Simulation summary

RbAgAsCl6 (space group No. 5) by DFT-r2SCAN (remark: doubtful: two programs disagree under PBEsol) → cell length c 6.986 Å, average distance from the Rb site to its 6 nearest neighbors 3.306 Å
rhombohedral Bi2Te3 (space group R-3m), +3% uniaxial strain along [11-20] by r2SCAN+D3(BJ) → cell length c 30.96 Å, calculated density 7.542 g cm⁻³, mean nearest-neighbor separation 3.096 Å, minimum distance from Bi to its nearest neighbors 3.056 Å, maximum first-shell Bi–neighbour separation r_max 3.269 Å, mean transverse strain ε_trans -1.035 %; vs observed: unstrained Bi2Te3 (R-3m): density 7.7 g/cm³ (300 K); unstrained Bi2Te3 (rhombohedral, R-3m): a = 4.384, c = 30.45 Å (X-ray powder diffraction)
beta-gallium(II) selenide (space group No. 194), (10-10) plane strained biaxially by +1% by HSE06+D3 → cell length c 16.57 Å, calculated density 4.836 g cm⁻³, mean nearest-neighbor separation 2.455 Å, minimum distance from Ga to its nearest neighbors 2.452 Å, maximum first-shell Ga–neighbour separation r_max 2.465 Å; vs observed: unstrained GaSe (P63/mmc): a = 3.76, c = 15.94 Å (X-ray diffraction); unstrained GaSe (hexagonal, P63/mmc): density 5.03 g/cm³
Cu2CdTiS4 (space group No. 121), -0.5% axial strain in the [100] direction by DFT-r2SCAN → cell length c 10.62 Å, calculated density 4.301 g cm⁻³, mean nearest-neighbor separation 2.324 Å, minimum distance from Ti to its nearest neighbors 2.291 Å, maximum first-shell Ti–neighbour separation r_max 2.291 Å, mean transverse strain ε_trans 0.213 %
InBP2 (space group R3m), +1.2% uniaxial strain along [1-100] by DFT-r2SCAN → cell length c 18.79 Å, calculated density 4.229 g cm⁻³, mean nearest-neighbor separation 2.128 Å, minimum distance from P to its nearest neighbors 1.938 Å, maximum first-shell P–neighbour separation r_max 2.244 Å, mean transverse strain ε_trans -0.280 %
Cu3PO4 (space group P-3m1) by r2SCAN+D3(BJ) (remark: doubtful: two programs disagree under rVV10) → cell length c 5.140 Å
Na2LiTaS4 (space group No. 111), +1% axial strain in the [100] direction by DFT-HSE06 → cell length c 6.108 Å, calculated density 2.045 g cm⁻³, mean nearest-neighbor separation 2.450 Å, minimum distance from Li to its nearest neighbors 2.505 Å, maximum first-shell Li–neighbour separation r_max 2.505 Å, mean transverse strain ε_trans -0.068 %
RbCO3 (space group No. 167), (11-20) plane strained biaxially by -2.4% by DFT-r2SCAN → cell length c 20.60 Å, calculated density 2.456 g cm⁻³, mean nearest-neighbor separation 1.584 Å, minimum distance from Rb to its nearest neighbors 2.850 Å, maximum first-shell Rb–neighbour separation r_max 2.908 Å, lattice strain perpendicular to the (11-20) planes 2.397 %
Y2BiO2 (space group No. 139), +4.5% axial strain in the [100] direction by DFT-r2SCAN → cell length c 13.41 Å, mean nearest-neighbor separation 2.476 Å, maximum first-shell Y–neighbour separation r_max 2.270 Å; vs observed: unstrained Y2BiO2 (ThCr2Si2 type, I4/mmm): a = 3.872, c = 13.235 Å (polycrystal, nominal O content x = 1.4, reductive, powder XRD Rietveld)
CsKLiP (space group No. 160) by DFT-HSE06 (remark: doubtful: two programs disagree under PBEsol) → cell length c 23.69 Å
alpha-silver gallium oxide (space group No. 166), -1.5% axial strain in the [1-100] direction by DFT-PBEsol → cell length c 18.59 Å, calculated density 7.344 g cm⁻³, mean nearest-neighbor separation 2.006 Å, minimum distance from Ga to its nearest neighbors 1.979 Å, maximum first-shell Ga–neighbour separation r_max 2.000 Å, mean transverse strain ε_trans 0.357 %; vs observed: unstrained AgGaO2 (3-layer polytype, R-3m): a = 2.989, c = 18.523 Å (powder XRD)
Zr2N2O (space group I4/mmm) by DFT-r2SCAN (remark: doubtful: two programs disagree under PBEsol) → cell length c 11.06 Å
TiAu4 (space group I4/m), +0.8% biaxial strain in the (110) plane by DFT-r2SCAN → cell length c 4.003 Å, calculated density 16.27 g cm⁻³, mean nearest-neighbor separation 2.813 Å, minimum distance from Au to its nearest neighbors 2.805 Å, maximum first-shell Au–neighbour separation r_max 3.067 Å, lattice strain perpendicular to the (110) planes -0.992 %; vs observed: unstrained TiAu4 (D1a, I4/m): a = 6.46, c = 3.975 Å
Mg4SnS4Te (space group R3m) by DFT-r2SCAN (remark: doubtful: two programs disagree under PBEsol) → cell length c 48.30 Å
LaAuGa6 (space group No. 123), (100) plane strained biaxially by -1% by DFT-r2SCAN → cell length c 7.633 Å, calculated density 8.027 g cm⁻³, mean nearest-neighbor separation 2.640 Å, minimum distance from Au to its nearest neighbors 2.620 Å, maximum first-shell Au–neighbour separation r_max 2.648 Å, lattice strain perpendicular to the (100) planes 1.106 %
MgNbVO2F8 (space group No. 8), +3.6% axial strain in the [100] direction by r2SCAN+D3(BJ) (remark: doubtful: two programs disagree under rVV10) → cell length c 7.551 Å
NaSbSe2 (space group No. 166), (11-20) plane strained biaxially by +1.5% by DFT-HSE06 → cell length c 21.48 Å, calculated density 4.763 g cm⁻³, mean nearest-neighbor separation 2.928 Å, minimum distance from Na to its nearest neighbors 3.060 Å, maximum first-shell Na–neighbour separation r_max 3.108 Å, lattice strain perpendicular to the (11-20) planes -0.783 %; vs observed: unstrained NaSbSe2 (β, NaCl type, high-temperature modification, Fm-3m): density 4.68 g/cm³ (directly measured, not X-ray density)
KTlI2 (space group No. 160), +4.5% axial strain in the [11-20] direction by DFT-r2SCAN → cell length c 25.80 Å, calculated density 4.571 g cm⁻³, mean nearest-neighbor separation 3.538 Å, minimum distance from Tl to its nearest neighbors 3.523 Å, maximum first-shell Tl–neighbour separation r_max 3.560 Å, mean transverse strain ε_trans -1.617 %
CsAgPtF6 (space group No. 149) by DFT-r2SCAN (remark: doubtful: two programs disagree under PBEsol) → cell length c 6.067 Å
CsLaTe2 (space group No. 160), -1.2% axial strain in the [11-20] direction by DFT-HSE06 → cell length c 27.13 Å, calculated density 5.025 g cm⁻³, mean nearest-neighbor separation 3.392 Å, minimum distance from Cs to its nearest neighbors 3.825 Å, maximum first-shell Cs–neighbour separation r_max 3.905 Å, mean transverse strain ε_trans 0.320 %
MgNi2Ga (space group P4/mmm) by DFT-r2SCAN (remark: doubtful) → cell length c 3.226 Å
lithium niobate-type magnesium metatitanate, (10-10) plane strained biaxially by +1% by DFT-r2SCAN → cell length c 13.88 Å, calculated density 3.865 g cm⁻³, mean nearest-neighbor separation 1.888 Å, minimum distance from O to its nearest neighbors 1.844 Å, maximum first-shell O–neighbour separation r_max 2.174 Å, lattice strain perpendicular to the (10-10) planes -0.684 %; vs observed: MgTiO3 (LiNbO3-type, R3c): a = 5.077, c = 13.716 Å (quenched from 21 GPa and 1600 °C, measured at ambient pressure, powder X-ray diffraction); unstrained MgTiO3 (geikielite, rhombohedral, R-3): density 3.896 g/cm³ (X-ray)
V2GaC (space group P63/mmc), +3.6% uniaxial strain along [11-20] by DFT-r2SCAN → cell length c 12.63 Å, calculated density 6.346 g cm⁻³, mean nearest-neighbor separation 2.172 Å, minimum distance from V to its nearest neighbors 2.001 Å, maximum first-shell V–neighbour separation r_max 2.034 Å, mean transverse strain ε_trans -0.791 %; vs observed: unstrained V2GaC (MAX phase, P63/mmc): a = 2.93, c = 12.84 Å; unstrained V2GaC (P63/mmc): density 6.39 g/cm³ (theoretical density from lattice parameters)
Z-phase TaCrN (space group P4/nmm), -0.5% biaxial strain in the (100) plane by DFT-r2SCAN → cell length c 7.339 Å, calculated density 12.48 g cm⁻³, mean nearest-neighbor separation 2.095 Å, minimum distance from N to its nearest neighbors 2.070 Å, maximum first-shell N–neighbour separation r_max 2.300 Å, lattice strain perpendicular to the (100) planes 0.347 %